Relaxed structures from a DFT study of S on Se's site in Sb2Se3 (Pnma)

They can include metastable forms and reference structures, such as a clean host or a free molecule. Learned potentials proposed many of the starting structures, and made any amorphous part.

A periodic cell (SSb24Se35), relaxed in r2SCAN+rVV10:
60
Lattice="0 0 -11.609 0 -11.9659 0 -12.0115 0 0" pbc="T T T"
Sb -4.255 -8.964 -11.172
Sb -4.258 -4.976 -11.176
Sb -4.253 -0.984 -11.175
Se -10.473 -9.021 -10.977
Se -10.464 -5.029 -10.96
Se -10.47 -1.04 -10.978
Se -6.633 -8.974 -10.112
Se -6.631 -4.987 -10.116
Se -6.632 -0.996 -10.113
Sb -11.662 -11.008 -9.628
Sb -11.648 -7.021 -9.608
Sb -11.656 -3.023 -9.619
Se -3.456 -10.963 -9.364
Se -3.455 -6.974 -9.365
Se -3.455 -2.986 -9.367
Se -9.514 -10.991 -8.044
Se -9.508 -7.035 -8.016
Se -9.51 -2.985 -8.019
Sb -5.621 -10.939 -7.786
Sb -5.621 -6.953 -7.788
Sb -5.621 -2.961 -7.788
Se -0.66 -8.971 -7.3
Se -0.639 -4.989 -7.289
Se -0.659 -1.004 -7.302
Se -4.462 -8.938 -6.421
Se -4.459 -4.95 -6.421
Se -4.464 -0.964 -6.423
Sb -10.308 -9.044 -6.213
Sb -10.267 -5.017 -6.241
Sb -10.304 -1.004 -6.221
Sb -1.715 -10.951 -5.378
Sb -1.75 -6.959 -5.357
Sb -1.749 -2.977 -5.36
Se -7.552 -11.005 -5.191
Se -7.545 -7.017 -5.192
Se -7.545 -3.029 -5.191
S -11.456 -10.974 -4.43
Se -11.373 -6.988 -4.313
Se -11.371 -3 -4.321
Sb -6.387 -9.006 -3.827
Sb -6.387 -5.019 -3.824
Sb -6.385 -1.027 -3.828
Se -2.497 -8.972 -3.562
Se -2.497 -0.98 -3.567
Se -2.505 -4.972 -3.545
Se -8.55 -8.981 -2.25
Se -8.549 -4.992 -2.248
Se -8.545 -1.004 -2.249
Sb -0.33 -8.956 -2.009
Sb -0.327 -4.959 -1.993
Sb -0.333 -0.954 -2.01
Se -5.369 -10.969 -1.503
Se -5.373 -6.984 -1.503
Se -5.37 -2.99 -1.505
Se -1.528 -10.932 -0.645
Se -1.499 -6.966 -0.649
Se -1.501 -2.927 -0.648
Sb -7.748 -10.981 -0.44
Sb -7.753 -6.996 -0.44
Sb -7.749 -2.999 -0.44

A periodic cell (SSb24Se35, charge +2), relaxed in r2SCAN+rVV10:
60
Lattice="0 0 -11.609 0 -11.9659 0 -12.0115 0 0" pbc="T T T"
Sb -4.262 -8.986 -11.17
Sb -4.245 -4.995 -11.159
Se -10.492 -9.015 -11.069
Sb -4.256 -1.02 -11.127
Se -10.424 -5.002 -10.888
Se -10.465 -1.026 -10.798
Se -6.623 -9.002 -10.088
Se -6.603 -5.031 -10.064
Se -6.632 -1.03 -10.07
Sb -11.727 -7.005 -9.833
Sb -11.73 -10.9 -9.607
Sb -11.751 -3.069 -9.478
Se -3.417 -7.006 -9.365
Se -3.456 -10.992 -9.332
Se -3.437 -3.01 -9.334
Se -9.513 -10.929 -8.113
Se -9.564 -7.071 -8.093
Se -9.511 -2.965 -8.014
Sb -5.609 -6.918 -7.865
Sb -5.643 -11.002 -7.79
Sb -5.614 -2.978 -7.766
Se -0.646 -0.971 -7.377
Se -0.707 -8.857 -7.347
Se -0.637 -4.959 -7.29
Se -4.524 -8.977 -6.404
Sb -10.263 -8.948 -6.408
Se -4.466 -4.979 -6.4
Se -4.466 -1.006 -6.366
Sb -10.272 -1.03 -6.292
Sb -10.28 -5.005 -6.148
Sb -2.076 -10.517 -5.718
Sb -1.639 -2.859 -5.525
Sb -1.836 -6.758 -5.256
Se -7.604 -11.039 -5.164
Se -7.566 -7.059 -5.185
Se -7.561 -3.054 -5.193
Se -11.284 -3.013 -4.416
Se -11.428 -6.931 -4.283
S -0.097 -11.365 -4.249
Sb -6.392 -1.048 -3.861
Sb -6.42 -9.04 -3.793
Sb -6.404 -5.059 -3.83
Se -1.868 -0.667 -3.703
Se -2.582 -8.879 -3.591
Se -2.49 -4.824 -3.511
Se -8.57 -9.011 -2.217
Se -8.557 -5.021 -2.231
Se -8.541 -1.038 -2.229
Sb -0.341 -9.052 -2.063
Sb -0.275 -4.963 -2.06
Se -5.337 -10.997 -1.492
Se -5.353 -7.01 -1.482
Se -5.337 -3.031 -1.487
Sb -0.001 -1.029 -1.47
Se -1.462 -6.987 -0.722
Se -1.509 -10.989 -0.583
Se -1.515 -2.955 -0.612
Sb -7.722 -3.019 -0.479
Sb -7.707 -11.005 -0.43
Sb -7.733 -7.023 -0.423

A periodic cell (SSb24Se35), relaxed in r2SCAN+rVV10:
60
Lattice="0 0 -11.609 0 -11.9659 0 -12.0115 0 0" pbc="T T T"
Sb -4.261 -8.967 -11.171
Sb -4.262 -4.975 -11.175
Sb -4.258 -0.982 -11.18
Se -10.461 -9.023 -10.953
Se -10.475 -5.023 -10.981
Se -10.46 -1.017 -10.949
Se -6.636 -8.972 -10.109
Se -6.638 -4.986 -10.11
Se -6.64 -0.999 -10.125
Sb -11.635 -10.993 -9.56
Sb -11.654 -7.012 -9.622
Sb -11.661 -3.018 -9.627
Se -3.467 -10.966 -9.364
Se -3.457 -6.973 -9.368
Se -3.462 -2.982 -9.37
Se -9.496 -7.006 -8.055
Se -9.499 -2.997 -8.058
S -9.64 -10.982 -7.989
Sb -5.629 -10.936 -7.781
Sb -5.622 -6.952 -7.794
Sb -5.619 -2.966 -7.78
Se -0.662 -8.969 -7.297
Se -0.634 -4.982 -7.298
Se -0.662 -0.992 -7.3
Se -4.463 -8.941 -6.423
Se -4.459 -4.949 -6.422
Se -4.462 -0.956 -6.418
Sb -10.281 -9.032 -6.273
Sb -10.26 -5.01 -6.252
Sb -10.28 -0.996 -6.276
Sb -1.752 -10.947 -5.354
Sb -1.727 -6.953 -5.36
Sb -1.726 -2.975 -5.359
Se -7.563 -11.006 -5.203
Se -7.546 -7.013 -5.199
Se -7.547 -3.029 -5.192
Se -11.372 -10.969 -4.322
Se -11.343 -6.998 -4.339
Se -11.341 -2.976 -4.341
Sb -6.403 -9.005 -3.827
Sb -6.387 -5.017 -3.825
Sb -6.392 -1.024 -3.832
Se -2.502 -8.949 -3.553
Se -2.489 -4.968 -3.551
Se -2.494 -0.988 -3.55
Se -8.551 -4.995 -2.253
Se -8.562 -8.983 -2.25
Se -8.554 -1.004 -2.249
Sb -0.338 -8.943 -1.986
Sb -0.322 -4.949 -1.98
Sb -0.331 -0.953 -1.978
Se -5.377 -10.967 -1.506
Se -5.378 -6.985 -1.506
Se -5.378 -2.993 -1.508
Se -1.522 -10.921 -0.629
Se -1.516 -6.929 -0.637
Se -1.513 -2.946 -0.631
Sb -7.754 -10.995 -0.438
Sb -7.758 -7.002 -0.445
Sb -7.754 -3.008 -0.438

A periodic cell (SSb24Se35, charge +2), relaxed in r2SCAN+rVV10 with forces of up to 0.18 eV/Å left:
60
Lattice="0 0 -11.609 0 -11.9659 0 -12.0115 0 0" pbc="T T T"
Sb -4.287 -8.991 -11.241
Sb -4.28 -0.947 -11.237
Sb -4.155 -4.967 -11.088
Se -10.471 -5.044 -10.914
Se -10.435 -0.975 -10.879
Se -10.416 -9.112 -10.794
Se -6.644 -4.983 -10.322
Se -6.655 -8.937 -10.154
Se -6.648 -1.025 -10.155
Sb -0.026 -11.022 -10.074
Sb -11.659 -3.013 -9.59
Se -3.425 -10.954 -9.469
Sb -11.668 -7.048 -9.548
Se -3.453 -6.935 -9.392
Se -3.447 -3.016 -9.391
Se -9.484 -7.025 -7.995
Se -9.483 -2.989 -8.011
Sb -5.582 -10.932 -7.839
Sb -5.611 -6.949 -7.765
Sb -5.614 -2.942 -7.774
S -9.062 -10.964 -7.316
Se -0.64 -4.989 -7.264
Se -0.57 -9.006 -7.209
Se -0.576 -0.967 -7.222
Se -4.391 -8.926 -6.506
Se -4.382 -0.979 -6.516
Se -4.447 -4.937 -6.417
Sb -10.23 -5.005 -6.317
Sb -10.284 -1.099 -6.05
Sb -10.275 -8.919 -6.026
Se -7.564 -11.002 -5.59
Sb -1.728 -10.96 -5.402
Sb -1.756 -6.951 -5.336
Sb -1.76 -2.983 -5.338
Se -7.515 -6.979 -5.217
Se -7.509 -3.025 -5.219
Se -11.398 -10.976 -4.23
Se -11.406 -6.942 -4.217
Se -11.407 -3.021 -4.216
Sb -6.334 -5.002 -3.857
Sb -6.486 -8.877 -3.699
Sb -6.499 -1.106 -3.723
Se -2.516 -8.976 -3.533
Se -2.506 -4.974 -3.515
Se -2.517 -0.988 -3.536
Se -8.666 -9.034 -2.265
Se -8.576 -4.988 -2.319
Se -8.664 -0.938 -2.271
Sb -0.314 -8.865 -2.097
Sb -0.303 -1.085 -2.101
Sb -0.356 -4.971 -1.889
Se -5.467 -7.099 -1.732
Se -5.459 -2.861 -1.745
Se -5.381 -10.961 -1.486
Se -1.524 -10.942 -0.722
Se -1.517 -6.974 -0.585
Se -1.507 -2.952 -0.576
Sb -7.799 -6.953 -0.51
Sb -7.793 -3.027 -0.528
Sb -7.751 -10.972 -0.365

A periodic cell (SSb24Se35), relaxed in r2SCAN+rVV10:
60
Lattice="0 0 -11.609 0 -11.9659 0 -12.0115 0 0" pbc="T T T"
Sb -4.275 -8.955 -11.177
Sb -4.273 -4.972 -11.188
Sb -4.275 -0.99 -11.181
Se -10.472 -9.016 -10.97
Se -10.48 -5.03 -10.973
Se -10.473 -1.043 -10.969
Se -6.653 -8.971 -10.118
Se -6.656 -4.985 -10.132
Se -6.652 -1.002 -10.121
Sb -11.638 -11.005 -9.606
Sb -11.664 -7.017 -9.615
Sb -11.665 -3.029 -9.617
Se -3.491 -10.962 -9.362
Se -3.476 -6.97 -9.369
Se -3.474 -2.988 -9.372
Se -9.475 -10.986 -8.034
Se -9.501 -6.998 -8.046
Se -9.501 -3.01 -8.046
Sb -5.634 -10.944 -7.787
Sb -5.638 -6.952 -7.79
Sb -5.633 -2.961 -7.785
Se -0.63 -8.974 -7.281
Se -0.638 -4.986 -7.284
Se -0.624 -0.995 -7.28
Se -4.478 -8.943 -6.424
Se -4.472 -4.95 -6.425
Se -4.468 -0.957 -6.425
Sb -10.258 -8.996 -6.236
Sb -10.261 -5.013 -6.24
Sb -10.252 -1.03 -6.236
Sb -1.728 -10.954 -5.352
Sb -1.734 -6.962 -5.353
Sb -1.733 -2.976 -5.356
Se -7.554 -7.034 -5.198
Se -7.549 -3.009 -5.199
S -7.461 -11.005 -5.121
Se -11.358 -10.972 -4.302
Se -11.361 -6.985 -4.309
Se -11.36 -2.995 -4.311
Sb -6.41 -9.061 -3.855
Sb -6.406 -0.969 -3.852
Sb -6.394 -5.016 -3.83
Se -2.507 -8.962 -3.552
Se -2.508 -4.972 -3.555
Se -2.506 -0.984 -3.553
Se -8.566 -8.996 -2.267
Se -8.56 -4.994 -2.265
Se -8.563 -0.994 -2.264
Sb -0.345 -8.944 -1.981
Sb -0.342 -4.954 -1.981
Sb -0.346 -0.96 -1.978
Se -5.387 -10.969 -1.502
Se -5.38 -6.982 -1.52
Se -5.38 -2.993 -1.518
Se -1.53 -10.925 -0.617
Se -1.531 -6.937 -0.63
Se -1.529 -2.95 -0.625
Sb -7.758 -7 -0.462
Sb -7.758 -3.008 -0.455
Sb -7.772 -10.988 -0.445

A periodic cell (SSb24Se35, charge +2), relaxed in r2SCAN+rVV10 with forces of up to 0.19 eV/Å left:
60
Lattice="0 0 -11.609 0 -11.9659 0 -12.0115 0 0" pbc="T T T"
Sb -4.304 -8.993 -11.245
Sb -4.298 -0.95 -11.247
Sb -4.177 -4.972 -11.114
Se -10.478 -5.042 -10.894
Se -10.434 -0.967 -10.861
Se -10.416 -9.123 -10.769
Se -6.664 -4.984 -10.342
Se -6.668 -8.941 -10.162
Se -6.66 -1.022 -10.165
Sb -0.035 -11.025 -10.062
Sb -11.672 -3.007 -9.585
Se -3.446 -10.956 -9.466
Sb -11.68 -7.052 -9.543
Se -3.467 -6.936 -9.407
Se -3.459 -3.022 -9.41
Se -9.501 -7.019 -7.977
Se -9.498 -2.992 -7.997
Sb -5.574 -10.937 -7.814
Sb -5.617 -6.948 -7.772
Sb -5.618 -2.949 -7.785
Se -8.891 -10.964 -7.356
Se -0.642 -4.988 -7.257
Se -0.559 -9.003 -7.192
Se -0.563 -0.965 -7.203
Se -4.394 -8.912 -6.494
Se -4.384 -1.001 -6.506
Se -4.452 -4.939 -6.423
Sb -10.235 -5.001 -6.301
Sb -10.272 -8.885 -5.994
Sb -10.276 -1.131 -6.023
S -7.502 -11 -5.54
Sb -1.72 -10.959 -5.392
Sb -1.761 -6.946 -5.323
Sb -1.761 -2.981 -5.326
Se -7.521 -6.988 -5.229
Se -7.517 -3.015 -5.234
Se -11.398 -10.974 -4.211
Se -11.41 -6.933 -4.2
Se -11.408 -3.029 -4.198
Sb -6.344 -5 -3.853
Sb -6.493 -8.916 -3.752
Sb -6.511 -1.061 -3.782
Se -2.512 -8.974 -3.523
Se -2.508 -4.97 -3.503
Se -2.511 -0.987 -3.525
Se -8.668 -9.046 -2.294
Se -8.586 -4.989 -2.33
Se -8.667 -0.928 -2.3
Sb -0.311 -8.87 -2.09
Sb -0.297 -1.079 -2.09
Sb -0.354 -4.972 -1.869
Se -5.466 -2.855 -1.765
Se -5.471 -7.104 -1.749
Se -5.385 -10.962 -1.502
Se -1.524 -10.943 -0.714
Se -1.516 -6.976 -0.574
Se -1.507 -2.95 -0.567
Sb -7.8 -6.964 -0.532
Sb -7.793 -3.018 -0.548
Sb -7.76 -10.974 -0.399

A periodic cell (SSb24Se35, charge +2), relaxed in r2SCAN+rVV10:
60
Lattice="0 0 -11.609 0 -11.9659 0 -12.0115 0 0" pbc="T T T"
Sb -4.265 -4.941 -11.194
Sb -4.294 -0.951 -11.21
Sb -4.273 -8.941 -11.137
Se -10.454 -9.023 -10.957
Se -10.479 -0.972 -10.997
Se -10.512 -5.007 -10.898
Sb -11.965 -10.94 -10.084
Se -6.662 -8.923 -10.146
Se -6.647 -4.954 -10.138
Se -6.659 -0.964 -10.136
Sb -11.72 -7.015 -9.562
Sb -11.663 -2.932 -9.556
Se -3.472 -10.914 -9.4
Se -3.45 -6.94 -9.38
Se -3.424 -2.951 -9.414
Se -9.519 -7.151 -8.093
Se -9.422 -3.087 -8.035
S -10.369 -11.386 -7.803
Sb -5.618 -10.913 -7.755
Sb -5.606 -6.888 -7.784
Sb -5.57 -2.917 -7.837
Se -0.568 -5.026 -7.32
Se -0.152 -0.701 -7.349
Se -0.79 -8.957 -7.21
Se -4.384 -0.918 -6.466
Se -4.461 -8.907 -6.415
Sb -10.159 -5.235 -6.351
Se -4.438 -4.896 -6.432
Sb -10.446 -9.161 -6.117
Sb -9.893 -1.482 -5.909
Sb -1.735 -6.928 -5.454
Se -7.569 -10.973 -5.27
Sb -1.826 -10.901 -5.271
Se -7.546 -6.983 -5.212
Se -7.482 -2.961 -5.231
Sb -1.668 -3.004 -5.182
Se -11.347 -7.048 -4.367
Se -11.43 -10.972 -4.222
Se -11.242 -3.117 -4.225
Sb -6.419 -8.995 -3.858
Sb -6.372 -0.948 -3.832
Sb -6.402 -5.058 -3.734
Se -2.518 -8.926 -3.543
Se -2.401 -4.894 -3.519
Se -2.481 -1.049 -3.475
Se -8.586 -8.958 -2.28
Se -8.593 -4.947 -2.253
Se -8.548 -0.967 -2.28
Sb -0.265 -8.906 -2.117
Sb -0.256 -1.05 -1.979
Sb -0.235 -4.968 -1.749
Se -5.414 -6.923 -1.594
Se -5.372 -10.925 -1.546
Se -5.379 -2.96 -1.531
Se -1.528 -10.935 -0.786
Se -1.561 -6.941 -0.684
Sb -7.746 -10.937 -0.48
Sb -7.762 -6.966 -0.467
Se -1.491 -2.954 -0.543
Sb -7.737 -2.966 -0.44

A periodic cell (SSb24Se35, charge +2), relaxed in r2SCAN+rVV10:
60
Lattice="0 0 -11.609 0 -11.9659 0 -12.0115 0 0" pbc="T T T"
Sb -4.229 -8.965 -11.194
Sb -4.245 -4.962 -11.188
Sb -4.262 -0.983 -11.181
Se -10.516 -5.036 -10.887
Se -10.518 -1.073 -10.938
Se -10.271 -9.185 -10.525
Se -6.578 -8.97 -10.111
Se -6.614 -4.988 -10.1
Se -6.622 -1 -10.096
Sb -11.915 -11.163 -9.682
Sb -11.767 -3.039 -9.644
Se -3.433 -10.962 -9.372
Se -3.413 -6.974 -9.372
Sb -11.797 -6.95 -9.38
Se -3.43 -2.987 -9.37
S -9.638 -10.337 -8.692
Se -9.552 -3.017 -8.057
Se -9.511 -6.941 -8.02
Sb -5.601 -10.941 -7.793
Sb -5.569 -6.946 -7.797
Sb -5.596 -2.971 -7.817
Se -0.713 -8.974 -7.312
Se -0.627 -5.022 -7.309
Se -0.68 -0.964 -7.318
Se -4.465 -8.95 -6.378
Se -4.449 -4.948 -6.394
Se -4.468 -0.97 -6.406
Sb -10.343 -8.905 -6.263
Sb -10.208 -4.984 -6.269
Sb -10.375 -1.179 -6.176
Sb -1.801 -10.987 -5.354
Sb -1.767 -6.946 -5.404
Se -7.637 -11.005 -5.257
Sb -1.83 -2.982 -5.279
Se -7.575 -7.003 -5.202
Se -7.581 -3.022 -5.209
Se -11.338 -7.057 -4.382
Se -11.31 -2.934 -4.422
Se -11.435 -10.976 -4.264
Sb -6.461 -9.027 -3.874
Sb -6.448 -0.998 -3.868
Sb -6.408 -5.008 -3.817
Se -2.513 -8.958 -3.55
Se -2.345 -4.97 -3.528
Se -2.511 -1.025 -3.512
Se -8.598 -8.989 -2.213
Sb -0.289 -9 -2.196
Se -8.56 -4.993 -2.226
Se -8.577 -1.002 -2.228
Sb -0.285 -0.993 -1.963
Sb -0.19 -5.002 -1.752
Se -5.341 -10.969 -1.518
Se -5.348 -6.979 -1.529
Se -5.359 -2.989 -1.509
Se -1.461 -10.959 -0.672
Se -1.418 -7.001 -0.618
Se -1.516 -3.007 -0.602
Sb -7.709 -10.988 -0.458
Sb -7.706 -6.985 -0.453
Sb -7.724 -3.008 -0.43

A periodic cell (SSb48Se71), relaxed in r2SCAN+rVV10:
120
Lattice="0 11.9659 11.609 0 11.9659 -11.609 -12.0115 0 11.609" pbc="T T T"
Se -0.663 10.967 -7.304
Se -0.663 14.958 -7.306
Sb -1.742 8.975 -5.357
Sb -1.761 12.967 -5.353
Sb -6.37 10.961 -3.816
Se -2.524 6.982 -3.548
Se -2.536 10.968 -3.547
Se -2.539 14.959 -3.544
Se -8.537 10.966 -2.245
Sb -0.349 2.983 -1.981
Sb -0.348 6.981 -1.984
Sb -0.359 10.969 -1.984
Sb -0.358 14.955 -1.988
Sb -0.348 18.945 -1.985
Se -5.368 8.973 -1.496
Se -5.368 12.96 -1.498
Se -5.368 16.953 -1.494
Se -1.527 4.986 -0.628
Se -1.536 8.973 -0.627
Se -1.541 12.963 -0.626
Se -1.535 16.95 -0.629
Se -1.526 20.94 -0.625
Sb -7.749 8.966 -0.441
Sb -7.75 12.958 -0.439
Sb -4.265 6.983 0.44
Sb -4.266 10.973 0.441
Sb -4.272 14.958 0.442
Sb -4.263 18.951 0.442
Se -10.456 10.985 0.66
Se -6.646 6.977 1.495
Se -6.65 10.965 1.491
Se -6.653 14.958 1.498
Sb -11.631 12.963 2.052
Se -3.476 4.987 2.248
Se -3.476 8.976 2.248
Se -3.475 16.95 2.248
Se -3.474 20.943 2.25
Se -3.481 12.963 2.252
Se -9.478 8.984 3.55
S -9.622 12.965 3.617
Se -9.477 16.937 3.55
Sb -5.646 4.992 3.816
Sb -5.644 8.978 3.817
Sb -5.654 12.968 3.819
Sb -5.644 16.956 3.815
Sb -5.646 20.943 3.815
Se -0.639 6.977 4.317
Se -0.64 10.97 4.314
Se -0.642 14.956 4.313
Se -0.639 18.949 4.314
Se -4.473 2.992 5.179
Se -4.466 6.982 5.178
Se -4.47 10.973 5.178
Se -4.47 14.955 5.178
Se -4.468 18.946 5.178
Se -4.472 22.935 5.179
Sb -10.284 10.994 5.335
Sb -10.286 14.918 5.338
Sb -10.264 6.984 5.358
Sb -10.263 18.93 5.359
Sb -1.744 4.986 6.252
Sb -1.735 8.98 6.254
Sb -1.74 12.965 6.257
Sb -1.737 16.952 6.254
Se -7.546 0.995 6.434
Se -7.544 4.984 6.432
Se -7.547 8.97 6.427
Se -7.562 12.96 6.418
Se -7.546 16.949 6.428
Se -7.544 20.935 6.431
Se -11.363 4.992 7.299
Se -11.359 8.994 7.279
Se -11.383 12.961 7.294
Se -11.363 16.934 7.284
Sb -6.371 2.986 7.798
Sb -6.368 6.975 7.793
Sb -6.379 10.964 7.785
Sb -6.378 14.947 7.785
Sb -6.368 18.936 7.793
Se -2.521 6.978 8.059
Se -2.527 10.97 8.066
Se -2.525 14.959 8.066
Se -8.546 2.989 9.36
Se -8.535 6.978 9.362
Se -8.542 10.969 9.359
Se -8.541 14.95 9.36
Se -8.538 18.94 9.358
Sb -0.351 10.975 9.627
Se -5.364 8.976 10.111
Se -5.368 12.962 10.114
Se -5.366 16.947 10.11
Se -1.535 12.963 10.988
Sb -7.751 4.974 11.168
Sb -7.745 8.971 11.166
Sb -7.749 12.956 11.17
Sb -7.748 16.944 11.165
Sb -4.263 10.975 12.05
Sb -4.266 14.958 12.05
Se -10.47 6.983 12.239
Se -10.476 10.967 12.239
Se -10.476 14.957 12.239
Se -10.47 18.945 12.239
Se -10.457 2.978 12.27
Se -6.645 6.98 13.103
Se -6.644 10.967 13.105
Se -6.647 14.957 13.105
Sb -11.648 4.984 13.595
Sb -11.655 8.973 13.602
Sb -11.655 12.962 13.599
Sb -11.653 16.953 13.6
Sb -11.65 20.945 13.595
Se -3.475 12.964 13.86
Se -9.477 8.97 15.16
Se -9.481 12.962 15.163
Se -9.476 16.951 15.159
Sb -5.647 12.967 15.425
Sb -10.265 10.96 16.968
Sb -10.268 14.959 16.968
Se -11.362 8.966 18.908
Se -11.364 12.963 18.908

A periodic cell (SSb48Se71, charge +2), relaxed in r2SCAN+rVV10:
120
Lattice="0 11.9659 11.609 0 11.9659 -11.609 -12.0115 0 11.609" pbc="T T T"
Sb -0.046 12.959 -10.103
Se -0.578 10.986 -7.251
Se -0.581 14.918 -7.247
Sb -1.762 8.985 -5.37
Sb -1.735 12.951 -5.389
Sb -6.381 10.974 -3.835
Se -2.537 6.984 -3.555
Se -2.552 10.954 -3.565
Se -2.551 14.949 -3.566
Se -8.54 11.005 -2.264
Sb -0.321 3.068 -2.176
Sb -0.373 6.958 -1.959
Sb -0.381 10.932 -2
Sb -0.382 14.962 -2.001
Sb -0.37 18.942 -1.962
Se -5.376 8.989 -1.53
Se -5.339 12.955 -1.471
Se -5.371 16.925 -1.522
Se -1.54 12.947 -0.654
Se -1.501 4.939 -0.643
Se -1.559 8.95 -0.611
Se -1.556 16.951 -0.613
Se -1.499 20.967 -0.644
Sb -7.756 8.975 -0.487
Sb -7.737 12.958 -0.417
Sb -4.267 10.988 0.386
Sb -4.262 14.938 0.393
Sb -4.218 7.006 0.484
Sb -4.221 18.901 0.474
Se -10.414 11.06 0.788
Se -6.67 6.903 1.357
Se -6.624 10.946 1.493
Se -6.622 14.964 1.496
Se -3.488 4.955 2.219
Se -3.495 8.902 2.224
Se -3.388 12.956 2.18
Se -3.497 17.012 2.224
Se -3.488 20.958 2.218
Se -9.481 8.964 3.588
Se -9.479 16.944 3.594
Sb -5.572 12.959 3.729
Sb -5.652 4.965 3.799
Sb -5.665 8.958 3.845
Sb -5.651 20.954 3.804
Sb -5.67 16.961 3.856
Se -0.645 6.973 4.304
Se -0.666 10.949 4.283
S -9.058 12.955 4.259
Se -0.667 14.953 4.277
Se -0.649 18.932 4.3
Se -4.462 2.955 5.118
Se -4.43 10.911 5.113
Se -4.426 15.003 5.107
Se -4.468 22.962 5.124
Se -4.471 6.936 5.167
Se -4.466 18.975 5.168
Sb -10.251 6.958 5.281
Sb -10.25 18.943 5.29
Sb -10.288 10.882 5.564
Sb -10.288 15.013 5.565
Se -7.602 12.948 5.99
Sb -1.743 12.952 6.136
Sb -1.758 4.955 6.244
Sb -1.762 8.929 6.246
Sb -1.765 16.975 6.242
Se -7.558 0.987 6.376
Se -7.559 4.908 6.376
Se -7.524 8.861 6.408
Se -7.514 17.042 6.411
Se -7.556 21.005 6.377
Se -11.407 4.95 7.337
Se -11.4 8.914 7.322
Se -11.4 16.987 7.334
Se -11.384 12.951 7.361
Sb -6.382 2.965 7.761
Sb -6.349 6.872 7.763
Sb -6.352 19.039 7.764
Sb -6.491 10.794 7.905
Sb -6.477 15.105 7.917
Se -2.536 10.978 8.026
Se -2.539 14.93 8.026
Se -2.538 6.955 8.059
Se -8.538 2.94 9.344
Se -8.559 6.898 9.302
Se -8.687 10.993 9.298
Se -8.678 14.921 9.303
Se -8.563 19.005 9.298
Sb -0.319 10.868 9.435
Se -5.487 9.059 9.844
Se -5.497 16.847 9.846
Se -5.43 12.956 10.083
Se -1.553 12.955 10.88
Sb -7.755 4.962 11.128
Sb -7.824 8.926 11.079
Sb -7.832 16.98 11.089
Sb -7.796 12.947 11.185
Sb -4.309 10.99 12.013
Sb -4.318 14.918 11.999
Se -10.483 6.935 12.242
Se -10.496 10.946 12.218
Se -10.495 14.957 12.217
Se -10.484 18.971 12.238
Se -10.414 2.888 12.394
Se -6.671 7.046 12.958
Se -6.711 10.938 13.018
Se -6.714 14.97 13.015
Sb -11.696 12.954 13.548
Sb -11.649 4.936 13.64
Sb -11.682 8.944 13.554
Sb -11.683 16.965 13.551
Sb -11.654 20.977 13.635
Se -3.574 12.96 13.783
Se -9.49 8.962 15.118
Se -9.507 12.95 15.123
Se -9.489 16.938 15.113
Sb -5.743 12.962 15.459
Sb -10.279 10.961 16.913
Sb -10.282 14.941 16.911
Se -11.399 12.955 18.855
Se -11.404 8.99 18.952

A periodic cell (SSb24Se35, charge +2), relaxed in HSE06 with forces of up to 0.12 eV/Å left:
60
Lattice="0 0 -11.609 0 -11.9659 0 -12.0115 0 0" pbc="T T T"
Sb -4.299 -9.011 -11.25
Sb -4.292 -0.926 -11.248
Sb -4.165 -4.967 -11.087
Se -10.472 -5.038 -10.893
Se -10.438 -0.983 -10.864
Se -10.422 -9.103 -10.789
Se -6.638 -4.985 -10.356
Se -6.639 -8.936 -10.176
Se -6.631 -1.025 -10.179
Sb -0.021 -11.023 -10.111
Sb -11.628 -3.016 -9.573
Se -3.457 -10.954 -9.493
Sb -11.633 -7.042 -9.54
Se -3.477 -6.931 -9.424
Se -3.472 -3.019 -9.421
Se -9.502 -7.018 -7.963
Se -9.505 -2.998 -7.974
Sb -5.582 -10.933 -7.84
Sb -5.582 -6.941 -7.775
Sb -5.589 -2.951 -7.783
S -9.06 -10.966 -7.253
Se -0.541 -9.007 -7.191
Se -0.627 -4.99 -7.247
Se -0.553 -0.963 -7.204
Se -4.395 -8.928 -6.532
Se -4.389 -0.976 -6.54
Se -4.444 -4.939 -6.431
Sb -10.24 -5.008 -6.312
Sb -10.271 -8.928 -6.002
Sb -10.287 -1.096 -6.023
Se -7.568 -11.002 -5.59
Sb -1.697 -10.955 -5.43
Sb -1.74 -6.95 -5.337
Sb -1.744 -2.975 -5.338
Se -7.509 -6.967 -5.202
Se -7.505 -3.04 -5.207
Se -11.405 -10.977 -4.244
Se -11.424 -6.949 -4.217
Se -11.424 -3.018 -4.217
Sb -6.364 -5.002 -3.851
Sb -6.511 -8.842 -3.675
Sb -6.523 -1.145 -3.697
Se -2.495 -8.977 -3.559
Se -2.496 -0.981 -3.561
Se -2.48 -4.972 -3.545
Se -8.549 -4.99 -2.302
Se -8.662 -9.033 -2.239
Se -8.66 -0.94 -2.242
Sb -0.333 -8.845 -2.108
Sb -0.327 -1.097 -2.108
Sb -0.383 -4.969 -1.906
Se -5.502 -7.116 -1.736
Se -5.497 -2.846 -1.744
Se -5.395 -10.96 -1.467
Se -1.504 -10.944 -0.719
Se -1.504 -6.968 -0.6
Se -1.493 -2.957 -0.589
Sb -7.798 -6.959 -0.509
Sb -7.794 -3.028 -0.523
Sb -7.742 -10.974 -0.358
